At the HSE06 level, Cs2SnClBr5 (I4mm) shows a calculated minimum direct energy gap of 2.613 eV.
According to PET-OMAD-S (machine-learned potential), YSc2In2N5 (R3m) (+2.25% uniaxial strain along [0001]) has a cell volume per atom of 12.5 Å³ per atom.
According to r2SCAN, the Sc-Hf-Bi compound ScHfBi (No. 139) has a formation energy from the elements of -0.47 eV/atom.
In the lab, PdGe (Pnma) shows a = 5.782, b = 3.481, c = 6.259 Å (diffraction, on the paper's own axes). According to r2SCAN, MnP-type PdGe (No. 62) (P = 5 GPa) has a unit-cell edge length a of 5.689 Å, a unit-cell parameter b of 3.539 Å, a length of lattice vector c of 6.204 Å, a crystal density of 9.520 g cm⁻³, a mean distance to the closest neighbouring atom of 2.476 Å and a minimum distance from Pd to its nearest neighbors of 2.476 Å.
At the r2SCAN level, TiSiO4 (I41/a) (+4.5% uniaxial strain along [110]) (remark: doubtful) shows an orientationally averaged effective hole mass (harmonic average) of 1.376 mₑ.
At the LDA level, Ga3AlAsBi3 (Pmm2) shows a formation energy from the elements of -0.06 eV/atom.
At the LDA level, the Y-Cr-Rh compound YCrRh6 (No. 123) (in the YCrPt6 lattice) shows a DOS within ~0.2 eV of EF of 0.948 states/eV per atom and a largest local magnetic moment (spin contribution) of 0.000 Bohr magnetons.
According to HSE06, Pb6SSeTe4 (No. 8) (biaxial ε∥ = -3%, (100) plane) has a cell volume per atom of 31.1 Å³ per atom.
According to MS2, yttrium hafnium zirconium oxide (Y4Hf3Zr3O18) (No. 8) (P = 2.5 GPa) has an orientationally averaged effective hole mass (harmonic average) of 1.311 mₑ.
According to BEEF-vdW, the Hf-V-Pt compound Hf2VPt (No. 123) (remark: doubtful: differences from other cells or methods may come from unequal k-meshes, smearings or other settings) has a Voigt–Reuss–Hill shear modulus of 56.72 GPa, an E_Hill of 151.9 GPa, a c11 of 205.6 GPa, a c12 of 148.8 GPa, a c13 of 119.9 GPa and a c33 of 226.3 GPa.
According to rev-vdW-DF2, TaNb5C3Se6 (Cm) has a DOS within ~0.4 eV of EF of 0.251 states/eV per atom.
At the r2SCAN level, Sc7Ge2Te2 (No. 44) (+0.75% uniaxial deformation along [001]) shows a first-shell Te bond distance (max.) of 3.070 Å and a mean transverse strain ε_trans of -0.208 %.
According to PBEsol+DMFT, the Ti-W-Pt compound Ti2WPt3 (No. 156) (P = 12 GPa) has a largest long-lived d-shell local moment in the paramagnetic state of 0.239 Bohr magnetons, a largest unscreened (instantaneous) d-shell local moment of 1.645 Bohr magnetons and a mass enhancement m*/m of 1.145.
At the PBEsol+D3 level, ordered AlSe0.5S0.5 (No. 160) shows a c13 of 14.24 GPa, a c33 of 45.07 GPa, a c44 of 11.47 GPa and a νH of 0.256.
According to r2SCAN+rVV10, the Ta-W-Ir-Pt compound TaWIrPt5 (No. 38) has a formation energy from the elements of -0.47 eV/atom.
According to vdW-DF-cx, COTe (No. 160) (-1% uniaxial deformation along [11-20]) has a calculated minimum direct energy gap of 2.962 eV.
According to r2SCAN+D3(BJ), BiSF (No. 156) has a cell volume per atom of 20.1 Å³ per atom.
At the MS-B86bl level, the Ti-Mn-In compound Ti2MnIn (No. 123) shows a DOS within ~0.2 eV of EF of 0.408 states/eV per atom and a Fermi velocity averaged over the Fermi surface of 2.566 10⁵ m/s.
At the HSE06+D3(BJ) level, Sc2GeCl2 (No. 166) shows a calculated minimum direct energy gap of 1.029 eV.
At the r2SCAN level, the Ti-Pb compound Ti3Pb (No. 139) shows a DOS within ~0.2 eV of EF of 1.154 states/eV per atom and a Fermi velocity averaged over the Fermi surface of 2.424 10⁵ m/s.
At the PET-OMat-S (machine-learned potential) level, iron cobalt aluminum silicide (Fe4Co8Al3Si) (No. 221) shows a lowest optical phonon frequency at Γ (imaginary shown as negative) of 149.6 1/cm.
According to PET-OMat-S (machine-learned potential), the Zr-Pd-Ga compound ZrPd5Ga (No. 123) (+1% uniaxial deformation along [001]) has a cell volume per atom of 16.6 Å³ per atom.
At the r2SCAN level, Hf4AuAsO2 (No. 187) shows a formation energy from the elements of -1.54 eV/atom.
According to HSE06, sodium cadmium fluoride (NaCdF3) (No. 161) (ε = +2% along [11-20], all other strain components zero) has a calculated band-gap energy of 5.47 eV.
According to SG4, Pd5CuSn4 (P4/mmm) has a DOS within ~0.2 eV of EF of 0.434 states/eV per atom.
Experimentally, unstrained KAlO2 (Pbca) has a volume of 14.35 Å³/atom (300 K, diffraction). According to r2SCAN+rVV10, KAlO2 (Pbca) (+0.8% biaxial strain in the (001) plane) has a cell volume per atom of 14.2 Å³ per atom.
Measurements on SrGa2Te4 (I4/mcm) find a band gap of 0.93 eV (powder, 295 K, diffuse reflectance). At the PBEsol level, SrGa2Te4 (Cccm) shows a calculated minimum direct energy gap of 0.433 eV.
At the GW (G0W0@r2SCAN) level, C11H15AuCl2N2O2 (P1) shows a calculated band-gap energy of 4.01 eV.
According to optPBE-vdW, strontium zirconium gold antimonide (Sr2ZrAu3Sb4) (No. 115) has a DOS within ~0.2 eV of EF of 0.459 states/eV per atom.
According to PBEsol, Mg5HgSTe5 (No. 25) (remark: doubtful: two programs disagree under PBEsol) has a cell volume per atom of 31.4 Å³ per atom.
According to HSE06, Tl2PbBr4 (C2/m) (-3.6% uniaxial strain along [100]) (remark: doubtful: the cell may not be fully relaxed) has a calculated band-gap energy of 2.90 eV.
At the HISS+SOC level, magnesium hafnium nitride (MgHf3N4) (No. 221) shows a DOS within ~0.2 eV of EF of 0.121 states/eV per atom, a Voigt–Reuss–Hill shear modulus of 196.6 GPa, an E_Hill of 476.2 GPa, a c11 of 545.4 GPa, a c12 of 139.3 GPa and a c44 of 192.4 GPa.